Calculations on Sn₂CdAs₂ [R3̄m] with HSE06 yield a theoretical electronic band gap of 0.0 eV.
Calculations on IrTlCl₆ [R3̄m] with HSE06 yield a theoretical electronic band gap of 1.8 eV.
With r2SCAN, we obtain for Ru₂NiScC [P4/mmm] a theoretical electronic band gap of 0.0 eV.
Calculations on C₁₂H₁₉N₅O₂ [P1̄] with HSE06 yield a theoretical electronic band gap of 3.5 eV.
Calculations on Pd₃Se₄ [Fd3̄m] with HSE06 yield a theoretical electronic band gap of 0.0 eV.
Calculations on NiSO4 [Pmn21] with HSE06 yield a theoretical electronic band gap of 5.3 eV.
With HSE06, we obtain for BiAu₂As [R3̄m] a theoretical electronic band gap of 0.0 eV.
Calculations on Sr10CuFe4O20 [I4/m] with r2SCAN+U yield a theoretical electronic band gap of 0.0 eV.
With r2SCAN, we obtain for GaCaO₂Br [C2/m] a theoretical electronic band gap of 4.1 eV.
Calculations on cubic NaClO₃ with HSE06 yield a theoretical electronic band gap of 7.5 eV.
With HSE06, we obtain for trirutile MnSb₂O₆ a theoretical electronic band gap of 1.0 eV. Experiment gives MnSb2O6 (P321) a band gap of 1.78 eV (nanostructure, photoacoustic spectroscopy).
Calculations on AcZnLiF₆ [P312] with HSE06 yield a theoretical electronic band gap of 7.7 eV.